Simulation summary

## Zn₂HfO₄ in C2/m, No. 12
SevenNet-l3i5+D3(BJ) (machine-learned potential) results
volume: 12.6 Å³ per atom

## RbKAuSb in P21/m
BEEF-vdW results
volume: 38.4 Å³ per atom

## Sr₂ZrTiO₆ in Pm, No. 6
r2SCAN+D3(BJ)-ATM results
volume: 17.3 Å³ per atom

## RhNiCu in P3m1, No. 156
PBEsol results
volume: 12.0 Å³ per atom

## aluminum phosphate in P2₁, No. 4, ε_biax = +2.4% in the (001) plane
r2SCAN+D3(BJ)-ATM results
volume: 15.4 Å³ per atom
measured: unstrained AlPO4 (P3121): volume 12.86 Å³/atom (diffraction)

## Pt₃TeS₃Se₂ in Cm, No. 8
rVV10 results
volume: 21.0 Å³ per atom

## Y₃Ru₂Cu in P4/mmm, No. 123
r²SCAN results
volume: 20.0 Å³ per atom

## CaCuTeF in P4/nmm, No. 129, ε_biax = -0.75% in the (001) plane
PBEsol+SOC results
volume: 18.1 Å³ per atom

## Ti₂PdSi₂ in Immm, No. 71
PET-OMat-S (machine-learned potential) results
volume: 15.1 Å³ per atom

## Au2RuBr6 in R-3
rVV10 results
remark: doubtful
volume: 26.3 Å³ per atom

## TiNb₂B₄ in Immm, No. 71
LAK results
volume: 10.4 Å³ per atom

## HfTiNiW3 in R3m
PET-OMat-S (machine-learned potential) results
volume: 16.8 Å³ per atom

## SnTe in R-3m, -0.75% biaxial strain in the (0001) plane
r2SCAN+rVV10 results
volume: 33.3 Å³ per atom
measured: unstrained SnTe (Fm-3m): volume 31.55 Å³/atom (diffraction)

## Ti₂VW in Fm3̄m, No. 225
LDA results
remark: doubtful
volume: 14.7 Å³ per atom

## Sn₃GeS₄ in Pm, No. 6
rVV10 results
volume: 25.0 Å³ per atom

## nitinol in Pnma, No. 62
PBEsol results
volume: 13.1 Å³ per atom
measured: TiNi (P21/m): volume 13.69 Å³/atom (diffraction)